DFT results

Experiment gives bulk MgO (Fm-3m) a band gap of 7.8 eV (direct). With GGA-PBE, we obtain for the SOD-MgO(0 0 1) surface (6.6 Å film) a calculated minimum direct energy gap of 0.444 eV.

Calculations on the Y2ScInN4(1 0 0) surface (space group I4/mmm, no. 139) (7.2 Å film) with PBE0 yield a calculated minimum direct energy gap of 1.780 eV.

With HSE, we obtain for a (10-10) film of CdSe (about 11 Å thick, with Te for the outermost Se) a calculated minimum direct energy gap of 1.575 eV.

Calculations on a sheet of Sn2S3Se (space group Pm, no. 6) (3 layers) with HSEsol yield a calculated minimum direct energy gap of 1.634 eV.

In the lab, MgTe (P63mc) shows a band gap of 3.49 eV (β, wurtzite, direct). Calculations on wurtzite MgTe (space group P63mc) with PBE+D3(BJ) yield a calculated minimum direct energy gap of 2.506 eV.

Experiment gives ZnO (wurtzite, P63mc) a band gap of 3.37 eV. With LDA, we obtain for BCT-ZnO a calculated minimum direct energy gap of 0.675 eV.

When InS (orthorhombic, Pnnm) is measured, the smallest direct gap is 2.58 eV (single crystal, 10 K, optical absorption). With LDA, we obtain for InS (space group P63/mmc, no. 194) a calculated minimum direct energy gap of 0.519 eV.

When bulk Sb2SeTe2 (alloy, R-3m) is measured, the band gap is 0.38 eV (4.2 K, infrared transmission). Calculations on a sheet of Sb2SeTe2 (space group R3m, no. 160) (2 layers) with HSE yield a calculated minimum direct energy gap of 0.662 eV.

With HSE03, we obtain for ScGaN2 (space group P3m1, no. 156) a calculated minimum direct energy gap of 3.210 eV.

When bulk ZnSe (hexagonal, P63mc) is measured, the band gap is 2.79 eV. Calculations on the (11-20) surface of wurtzite ZnSe (space group P63mc) (10.1 Å film) with HSE yield a calculated minimum direct energy gap of 2.973 eV.

Calculations on CsTlClI (space group P4mm) with HSE06@PBE yield a calculated minimum direct energy gap of 3.234 eV.

In the lab, GaP (F-43m) shows a smallest direct gap of 2.78 eV (E0 end point of the alloy series). Calculations on GaP with MS2 yield a calculated minimum direct energy gap of 2.523 eV.

With HSE06@PBE, we obtain for the GaAlN2(1 0 0) surface (space group Pmn21, no. 31) (7.9 Å film) a calculated minimum direct energy gap of 3.517 eV.

With HSE06@PBE, we obtain for a sheet of Sn2SSe (space group Pmc21, no. 26) (2 layers) a calculated minimum direct energy gap of 1.667 eV.

With HSE06@PBE, we obtain for WSTe (space group R3m) a calculated minimum direct energy gap of 1.950 eV.

With rev-vdW-DF2, we obtain for Sn3V2O8 (space group C2, no. 5) a calculated minimum direct energy gap of 1.950 eV.

Experimentally, GaTe (C2/m) has a band gap of 1.8 eV (layered, 0 K). With HSE06@PBE, we obtain for α-GaTe a calculated minimum direct energy gap of 1.270 eV.

Calculations on the Cd3SeS2(1 0 0) surface (space group Imm2, no. 44) (8.4 Å film) with HSE06@PBE yield a calculated minimum direct energy gap of 2.420 eV.

Calculations on the ZrSi3O8(1 0 0) surface (space group Cmmm, no. 65) (9.1 Å film) with GGA-PBEsol yield a calculated minimum direct energy gap of 1.975 eV.

As measured, InSe (R3m) has a smallest direct gap of 1.35 eV (rhombohedral). Calculations on gamma-InSe (space group R3m, no. 160) with HSE06@PBE yield a calculated minimum direct energy gap of 0.848 eV.

Calculations on SnGeSb4Te8 (space group Cm) with HSE06+D3(BJ) (remark: doubtful: the step to a band edge, which was taken from another method's bands, may not hold here) yield a calculated minimum direct energy gap of 0.308 eV.

With r²SCAN, we obtain for the wurtzite SiGe(11-20) surface (space group P63mc, no. 186) (5.9 Å film, hydrogen-capped) a calculated minimum direct energy gap of 2.863 eV.

With LDA, we obtain for the Pb2TiSnO6(0 1 0) surface (space group Amm2, no. 38) (8.0 Å film) a calculated minimum direct energy gap of 2.249 eV.

With SCAN, we obtain for the 2H-Ge(11-20) surface (12.2 Å film, hydrogen-capped) a calculated minimum direct energy gap of 1.029 eV.